DFT results

Within GGA-PBEsol, the (100) facet of TiMoC [I-4m2] (6.3 Å thick film) is found to have a surface energy of 2.4 J/m². An ultrathin sheet of Pd3P2S8 [P-3m1] (layer number N = 1) was studied in PBE+D3(BJ), where its ionization potential equals 6.4 eV. Within DFT-LDA, the point defect Cl_Se in ordered WS1.5Se0.5 [P3m1] (1 out of 4) (remark: doubtful: it includes the strain energy of another functional's geometry) is found to have a substitution energy of 0.7 eV. Within optB88-vdW, an ultrathin sheet of WMo2S6 [Cm] (number of layers: 2) (remark: doubtful) is found to have an ionization potential of 5.5 eV. A neutral Ag vacancy in SrAgNiAs2 [I-4m2] (under +2% of biaxial strain in the (001) plane, 25-atom cell, from the pure elements) was studied in GGA-PBEsol, where its formation energy equals -0.5 eV. Within SevenNet-l3i5 (machine-learned potential), Ge2SnSiO8 [P1] is found to have a volume of 19 Å³ per atom. Within GGA-PBEsol, Ga substituting for Zn (site 4 of 5) in MnZn5O6 [P3m1] (6.67% Ga) is found to have a net spin moment of the cell of 14.95 μB and a largest spin moment on one atom of 4.347 μB. Within r²SCAN, the point defect Ag_Pb in La4Pb3 [I-43d] (1 out of 12) is found to have a density of states within about 0.4 eV of the Fermi level of 0.618 states/eV per atom. Within r²SCAN, the (100) surface of TiNbO4 [Cmmm] (13.2 Å film) is found to have a density of states within about 0.2 eV of the Fermi level of 0.428 states/eV per atom. Within SCAN, RuNiAl2 [P4/mmm] is found to have a density of states within about 0.4 eV of the Fermi level of 0.346 states/eV per atom. Within r²SCAN, the (110) facet of RbBr [Pm-3m] (22.4 Å thick film) is found to have a computed smallest direct gap of 4.720 eV. Measurements on bulk RbBr (Fm-3m) find a band gap of 7.2 eV. ordered Sc0.75Ga0.25N [Pm-3m] was studied in GGA-PBEsol (remark: doubtful: it includes the strain energy of another functional's geometry), where its energy of mixing from ScN and GaN in the Fm-3m structure equals 63.33 meV/atom.